Calculations on Al3Ga3N4Sb2 [Amm2] with PBE+D3(BJ) yield a mean atomic volume of 16.2 Å^3/atom.

With DFT (PBE), we obtain for Y2FeGa10 [#139] a largest atomic spin magnetic moment of 0.900 μ_B.

Calculations on zinc-blende ZnSe [F-43m] (-2.25% biaxial strain in the (110) plane) with Stillinger-Weber (force field) yield a mean atomic volume of 22.2 Å^3/atom. Experimentally, unstrained ZnSe (F-43m) has a volume of 22.55 Å³/atom (diffraction).

Calculations on Fe3Co [R-3m] with DFT (PBE) yield an average electron speed at the Fermi level of 2.533 10⁵ m/s and a largest atomic spin magnetic moment of 1.697 μ_B.

With DFT (PBEsol), we obtain for AuAg3In [R3m] (+1.5% biaxial strain in the (0001) plane) an a of 3.015 Å, a c of 34.62 Å, a D_calc of 11.62 g cm⁻³, a mean NN distance of 2.864 Å, a shortest In–X distance (X in the first shell) of 2.962 Å and a d_max from In to its first coordination shell of 3.015 Å.

Calculations on SrCdF4 [#129] with PET-MAD-S 1.6 (machine-learned potential) (remark: without LO-TO splitting) yield a top zone-centre optical mode of 393 cm^-1.

Calculations on NaCrSe2 [#166] (+3% biaxial strain in the (0001) plane) with PW91 yield a total magnetic moment per atom of 0.75 Bohr magnetons per atom. Measurements on unstrained NaCrSe2 (R-3m) find a saturation moment per atom of 0.75 μB (single crystal, in a saturating field, 2 K, SQUID magnetometry).

With DFT (PBE), we obtain for LaLuO3 [#156] a static dielectric constant ε0 of 23.6. In the lab, LaLuO3 (perovskite, Pnma) shows a static permittivity of 22 (single crystal).

Calculations on TaV2MoCN3 [#156] with DFT (PBEsol) (remark: doubtful: it includes the strain energy of another functional's geometry) yield a formation energy from the elements of -0.86 eV atom⁻¹.

With DFT (PBE), we obtain for ordered Sr0.5Ca0.5TiO3 [#123] an a of 3.912 Å, a c of 7.820 Å, a D_calc of 4.433 g cm⁻³, a mean NN distance of 2.109 Å, a shortest O–X distance (X in the first shell) of 1.929 Å and a d_max from O to its first coordination shell of 1.981 Å.

Calculations on CuLaC2O6 [#148] with PBE+U+D3 yield a computed minimum direct band gap of 1.840 eV.

With MACE-MPA-0 (machine-learned potential), we obtain for P2O2S [I4/mmm] a lowest zone-center optical phonon frequency (negative if imaginary) of -408.1 cm^-1.

With HSE06+D3(BJ), we obtain for Sn2S3Se [Cm] (Cm order with 33% unlike pairs) (remark: doubtful: it includes the strain energy of another functional's geometry) a total energy minus that of the Cm configuration in which 38% of pairs are unlike of -0.639 meV/atom.

Calculations on CoSe [#194] (at 2 GPa) with LAK yield a density of states within about 0.2 eV of the Fermi energy of 0.595 states/eV per atom and an average electron speed at the Fermi level of 3.410 10⁵ m/s.

Calculations on In3Al3Sb3PAs2 [Cm] (at 1.5 GPa) with PBE0 yield a computed minimum direct band gap of 1.458 eV.

With r2SCAN+rVV10, we obtain for HfSSe [#11] (-1.6% uniaxial strain along [001]) a total energy per atom referenced to zero strain of 2.591 meV/atom and a uniaxial stress (+ tensile, − compressive) of -2.112 GPa.

With PET-OMat-S (machine-learned potential), we obtain for SnSi3C2Ge2 [Cm] (remark: without LO-TO splitting) a top zone-centre optical mode of 735 cm^-1.

Calculations on PtCrO2 [#166] (on the lattice of PtCoO2) with DFT (PBEsol) yield a spin polarization near EF of 15.92 % and a largest atomic spin magnetic moment of 2.708 μ_B.

Calculations on YHg [Pm-3m] with DFT (PBEsol) yield a D_calc of 9.759 g cm⁻³, a mean NN distance of 3.175 Å, an a of 3.666 Å and a ⟨dNN⟩ (Y site, 8-fold coordination) of 3.175 Å. When it is measured, a = 3.682 Å (diffraction).

With AM05, we obtain for Mn3Ge [#221] a total magnetic moment per atom of 1.24 Bohr magnetons per atom. Measurements on Mn3Ge (D0_22, I4/mmm) find a saturation moment per atom of 0.23 μB (298 K, composition Mn3.4Ge).

With WC, we obtain for Pd3NiGe4 [#6] (at 10 GPa) a density of states within about 0.2 eV of the Fermi energy of 0.258 states/eV per atom.

With r2SCAN meta-GGA, we obtain for Hf4Ti3N7 [R-3m] (+1.5% uniaxial strain along [0001]) an a of 3.116 Å, a c of 53.97 Å, a D_calc of 10.49 g cm⁻³, a mean NN distance of 2.198 Å, a shortest Hf–X distance (X in the first shell) of 2.221 Å and a d_max from Hf to its first coordination shell of 2.259 Å.

Calculations on RbInZr2O6 [#121] with revPBE yield a mean atomic volume of 14.1 Å^3/atom.

With DFT-LDA, we obtain for Rb3TaNb2O9 [#8] an electron band mass of 0.50 m₀.